First-principles data

(100) Al3Sb2P surface in I-4m2, tetragonal, 4.2 Å film | HSE06 | ionization potential (IP) 5.45 eV
MoSSe in P-6m2, hexagonal, neutral sulfur interstitial (S(i)), 24-atom cell, from the pure elements | PET-OMat-S (machine-learned potential) (remark: doubtful: it includes the strain energy of another functional's geometry) | defect formation enthalpy ΔH_f 2.68 eV
Al3InPAs2Sb in Amm2, orthorhombic | r²SCAN | mean separation ⟨d⟩ between aluminum and its 6 closest neighbors 2.700 Å
TiNbC2 in R-3m, rhombohedral | r²SCAN | ΔH_f -0.91 eV per atom
(11-20) TiN surface in P-6m2, hexagonal, 10.1 Å film | GGA-PBE | magnetic moment per atom 0.00 μB per atom
portlandite CaH2O2, two-dimensional crystal, 2 layers | r²SCAN+D3(BJ) | cleaving energy 0.53 J m⁻²
ZrMoN2 in P-6m2, hexagonal | GGA-PBEsol | elastic constant C13 179.5 GPa | elastic constant C33 616.0 GPa | elastic constant C44 176.6 GPa | Poisson's ratio from the Hill-averaged bulk and shear moduli 0.252 | polycrystalline P-wave velocity 8.124 km s⁻¹ | v_t (polycrystal) 4.680 km s⁻¹
NiAl in R-3m, Fe substituting for Ni, under +1.6% of biaxial strain in the (0001) plane ({111} on the underlying cubic axes), 1 in 16 | r²SCAN | DOS within ~0.4 eV of E_F 0.465 states/eV per atom | spin polarization near E_F -5.59 % | net spin magnetic moment per cell 2.185 μB | highest spin moment of any atom 2.383 μB
ZnS in Cm, monoclinic, antimony replacing sulfur (Sb(S)) (site 1 of 5), 1 in 15 | GGA-PBEsol (remark: doubtful: the moment doesn't fit the electron count, so bands are partly filled on this k-mesh) | net spin magnetic moment per cell 0.750 μB | highest spin moment of any atom 0.168 μB
(11-20) ordered In0.5Al0.5P surface in R3m, rhombohedral, 8.0 Å film | r²SCAN | calculated E_gap 1.74 eV [experimental value: In0.5Al0.5P (alloy, F-43m): smallest direct gap = 2.61 eV (film, 6e+17 carriers per cm³, p-type cladding layer in laser structure, photoreflectance)]
ordered AlSe0.5S0.5 in R3m, rhombohedral, two-dimensional crystal, 3 layers | PBE0@PBE | calculated E_gap 2.91 eV
Ta3WMo2 in Amm2, orthorhombic, neutral tantalum vacancy (V(Ta)) (next to 2 Mo, 4 Ta and 2 W), 36-atom cell, from the pure elements | r²SCAN | defect formation enthalpy ΔH_f 4.09 eV
Na2Se, film, in (110) orientation,, about 10 Å thick | GGA-PBEsol | ionization potential (IP) 4.62 eV
ScLiSn in F-43m, cubic, neutral scandium antisite on the tin site (Sc(Sn)), 24-atom cell, from the pure elements | GGA-PBE | defect formation enthalpy ΔH_f 4.04 eV
Cu2TiCr3S8 in R-3m, rhombohedral | SevenNet-0 (machine-learned potential) | bulk modulus B 94 GPa
Si2CGe in P3m1, trigonal, neutral silicon vacancy (V(Si)) (next to 3 C), 32-atom cell | GFN1-xTB (tight binding) | DOS within ~0.4 eV of E_F 0.175 states/eV per atom
LaP5 in P21/m, monoclinic, neutral phosphorus vacancy (V(P)) (5-fold site), 36-atom cell, La-rich | GGA-PBEsol | defect formation enthalpy ΔH_f 0.30 eV
Ge3H, two-dimensional crystal, with F for the outermost H | GGA-PBEsol | electron affinity (EA) 6.84 eV
CsRbSnF6 in P3m1, trigonal | GGA-PBEsol | bulk modulus B 23 GPa
tetragonal BaFe2As2 in I4/mmm, (101) surface, 11.4 Å film | LDA (remark: doubtful) | workfunction 4.39 eV [experimental value: BaFe2As2 (122-type iron arsenide, I4/mmm): work function = 1.8 eV ((001) face, photoemission spectroscopy)]
(11-20) In2GaAlSb4 surface in P3m1, trigonal, 11.2 Å film | r²SCAN | ionization potential (IP) 4.93 eV
CuPt-ordered InP0.5As0.5, neutral phosphorus interstitial (P(i)), 28-atom cell, from the pure elements | GGA-PBEsol | defect formation enthalpy ΔH_f 2.47 eV
Cu2InAlO4 in Pnnm, orthorhombic | r²SCAN (remark: doubtful) | hole effective mass (harmonic mean over directions) 3.259 mₑ
(10-10) Co2AlPb2 surface in P-3m1, trigonal, 10.4 Å film | RPBE (remark: doubtful: it includes the strain energy of another functional's geometry) | E_surf 1.28 J m⁻²
SnGeSb4Se4Te4 in Cm, monoclinic | rVV10 | ΔH_f -0.19 eV per atom
Bi2InSbTe6, neutral antimony antisite on the bismuth site (Sb(Bi)) (site 1 of 2) in a sheet, 20-atom cell | HSE06@PBE | calculated largest E_g near the Fermi energy 0.636 eV | calculated HOMO-LUMO gap 0.636 eV
YScO3 in P-1, triclinic, neutral yttrium antisite on the scandium site (Y(Sc)), 30-atom cell | r²SCAN | mean outward displacement of first-shell atoms from the defect site 0.078 Å | maximum host-atom displacement 0.238 Å
SnSSe in Pmn21, orthorhombic, two-dimensional crystal, 1 layer | PBE+D3(BJ) | average nearest-neighbor distance ⟨d_NN⟩ 2.627 Å | thickness excluding van der Waals radii 3.244 Å | lattice parameter along the a axis 3.742 Å | lattice constant b 6.465 Å
(11-20) ordered Mg0.25Zn0.75S surface in P3m1, trigonal, 9.6 Å film | RPBE | ionization potential (IP) 6.12 eV
Ga3TeSe2, two-dimensional crystal | r²SCAN | ionization potential (IP) 5.69 eV
(110) ordered Sc0.5In0.5N surface in P4/mmm, tetragonal, 4.5 Å film | r²SCAN | ionization potential (IP) 3.86 eV
SnGe4Si in P3m1, trigonal | GGA-PBEsol | lattice parameter along the a axis 4.090 Å | c 10.04 Å